First-principles data

PBEsol+DMFT predicts that Ag3VSe4 (P-43m) has a highest long-lived on-site d-electron moment in the paramagnetic (PM) phase of 0.049 μ_B and a largest instantaneous d-shell moment m_inst of 1.776 μ_B.
PET-OMat-S (machine-learned potential) gives Ni2Co3 (I4/mmm) a Voigt–Reuss–Hill shear modulus of 98.19 GPa, a Young's modulus E in the Hill approximation of 248.6 GPa, a second-order elastic constant C11 of 344.1 GPa, a second-order elastic constant C12 of 54.45 GPa, a second-order elastic constant C13 of 135.1 GPa and a second-order elastic constant C33 of 253.8 GPa.
r2SCAN meta-GGA gives Sc4AgCu2Zn (R-3m) a second-order elastic constant C33 of 160.5 GPa, a second-order elastic constant C44 of 37.19 GPa, a ν_VRH of 0.302, a longitudinal sound velocity vl (polycrystalline) of 5.138 km/s, a transverse wave speed cT in a polycrystalline solid of 2.737 km/s and a Debye temperature from elastic wave velocities of 346.7 K.
DFT (PBEsol) gives Co4Pd3Mn2 (C2/m) a mass per unit volume of 9.765 g/cm3, a mean nearest-neighbour distance of 2.498 Å, a unit-cell parameter a of 11.22 Å, a unit cell dimension b of 3.613 Å, a unit cell dimension c of 5.892 Å and a lattice angle β of the conventional cell of 108.7 °.
In experiments on CdTe (F-43m), the volume is 34.01 Å³/atom (diffraction). HSE06 hybrid DFT predicts that CdTe (P6422) has a volume of 31.4 Å³/atom.
DFT (PBEsol) gives Ta2Ti2WRu3 (P4mm) a second-order elastic constant C33 of 420.1 GPa, a second-order elastic constant C44 of 78.01 GPa, a ν_VRH of 0.332, a longitudinal sound velocity vl (polycrystalline) of 5.322 km/s, a transverse wave speed cT in a polycrystalline solid of 2.668 km/s and a Debye temperature from elastic wave velocities of 359.9 K.
HSE12 gives Bi4As2Se3 (P-3m1) a theoretical Eg of 0.88 eV.
DFT (PBEsol) predicts that Hf3MnPd12 (P4/mmm) has a volume of 15.2 Å³/atom.
Experiment gives Ni2SiO4 (Pnma) an ordered moment of 2.08 μB (for Ni, the larger of two sites' moments, at 2 K, by neutron diffraction, on a powder). DFT (PBEsol) predicts that nickel orthosilicate spinel (pressure: 5 GPa) has a hole effective mass mh* harmonically averaged over directions of 1.451 m_e and a largest on-site spin moment of 1.549 μ_B.
optPBE-vdW gives SiNi3Ge2 (P3m1) (remark: doubtful: it includes the strain energy of another functional's geometry) a ΔHf of -0.08 eV per atom.
N12 predicts that Ca4ZnPb2 (R-3m) has a frequency of the lowest Γ-point optical mode (negative values denote imaginary frequencies) of 51.65 cm-1.
DFT (PBEsol) gives MnVCo3Ni3 (Amm2) a theoretical Eg of 0.00 eV.